formula  symmetry  case  method  remark  result  experimental value
Ge2Sc2Te5  P-3m1, no. 164  -  rVV10  -  frequency of the lowest Γ-point optical mode (negative values denote imaginary frequencies) -28.03 cm⁻¹  -
platinum disulfide  P-3m1, no. 164  under uniaxial strain of -1.5% in the [11-20] direction  LDA  without LO-TO splitting  maximum zone-center phonon frequency (no LO-TO splitting) 335 cm⁻¹  PtS2 (P-3m1): highest zone-centre phonon 343 cm⁻¹ (film, Raman)
SnZn2GeN4  Pc, no. 7  under biaxial strain of -1.5% in the (010) plane, other dimensions fixed  PBE+D3  -  hole effective mass mh* harmonically averaged over directions 0.342 mₑ  -
CuBiLaS4  I4mm, no. 107  pressure: 15 GPa  GGA-PBE  -  average volume per atom 18.8 Å³/atom  -
lanthanum aluminate  Imma, no. 74  -  PET-MAD-S 1.6 (machine-learned potential)  -  average volume per atom 10.8 Å³/atom  LaAlO3 (Pm-3m): volume 11.08 Å³/atom (diffraction)
lead zirconate  Amm2, no. 38  -  GGA-PBEsol  -  maximum first-shell bond length around oxygen 2.201 angstrom  -
hexagonal-diamond Ge  P63/mmc  started as lonsdaleite  r²SCAN  doubtful: it includes the strain energy of another functional's geometry  relative total energy (P63/mmc phase taken as zero) 6.96 meV atom⁻¹  -
Al2ScLaO6  Imm2, no. 44  +1.5% equibiaxial strain in (010)  GGA-PBEsol  -  lattice parameter a 5.371 angstrom; b 7.313 angstrom; length of lattice vector c 5.294 angstrom; ρ 5.332 g/cm³; mean nearest-neighbour (NN) spacing 1.966 angstrom; shortest Sc–X distance (X in the first shell) 2.162 angstrom  -
Zn3Mn  Pm-3m, no. 221  -  LDA  not the ground state  net spin moment 0.49 Bohr magnetons per atom  -
ordered Zn0.5Hg0.5Br2  -  isolated sheet  GGA-PBEsol  -  hole effective mass mh* harmonically averaged over directions 0.736 mₑ  -
ordered Si0.5Sn0.5  P63mc, no. 186  -  GGA-PBEsol  -  formation energy per atom 0.15 eV per atom  -
Zn2CaGe2  P4/nmm, no. 129  -  GGA-PBE  -  N(E) within ~0.2 eV of EF 0.212 states/eV per atom  -
GeSiO3  Amm2  -  GGA-PBEsol  -  average volume per atom 11.5 Å³/atom  -
Pb2Si2Ge3C  Fmm2  -  GGA-PBE  -  total DOS at the Fermi energy 0.349 states/eV per atom  -
GeSb2Se4  -  isolated sheet  GGA-PBE  doubtful  ionization potential 5.64 eV  -
CuZn3O4  C2/m  -  r²SCAN  -  maximum site-projected spin moment 0.647 μB  -